Simulation summary

* monoclinic ordered CdSe0.25S0.25Te0.5 (Pm, No. 6), biaxially strained by +1.2% in the (001) plane: HSE06 computed E_gap 0.6 eV
* Al4Se3S (P3m1), +0.5% uniaxial strain along [11-20]: PBE+D3(BJ) unit-cell edge length a 3.685 angstrom, c-axis length 16.15 angstrom, density 3.285 g/cm3, mean nearest-neighbour distance 2.417 angstrom, minimum first-shell distance around Se 2.439 angstrom, first-shell Se bond distance (max.) 2.443 angstrom
* Al3P2As (P3m1): PBEsol+D3(BJ) (remark: without LO-TO splitting) top zone-centre optical mode 447 1/cm
* HgZnS2 (Cm), +1.5% biaxial strain in the (010) plane: r2SCAN first-shell S bond distance (max.) 2.576 angstrom, (010) out-of-plane strain -1.468 %
* monoclinic ReWS4 (P21/m, No. 11), at p = 6 GPa: PBE+D3(BJ) near-Fermi-level density of states (DOS, window half-width ≈ 0.4 eV) 0.279 states/eV per atom
* orthorhombic ordered W0.25Mo0.75 (Cmmm, No. 65), [010] axis strained uniaxially by -1.5%: PBEsol lowest zone-center optical phonon frequency (negative if imaginary) 100.7 1/cm
* orthorhombic Mo4WTaP6 (Pmm2, No. 25), ε_biax = +1.6% in the (010) plane, all other strains zero: PET-MAD-S 1.6 (machine-learned potential) strain energy 9.605 meV per atom, direction-averaged in-plane stress σip (positive for tension) 6.414 GPa
* rhombohedral ordered Cd0.5Zn0.5Te0.5Se0.5 (R3m, No. 160): PBEsol computed min. direct gap 0.645 eV
* tetragonal neodymium cuprate (Nd2CuO4) (I4/mmm, No. 139): PBEsol V/N 13 A^3/atom [observed: volume = 13.57 Å³/atom (293 K, diffraction)]
* orthorhombic Al6NP5 (C222, No. 21): PBEsol harmonic mean of the directional hole effective masses 0.660 m0
* SnSi3C2Ge2 (P3m1): PBEsol E_f 0.4 eV per atom
* trigonal ordered In0.5Ga0.5N (P3m1, No. 156): LDA (remark: doubtful: it includes the strain energy of another functional's geometry) E_f -0.4 eV per atom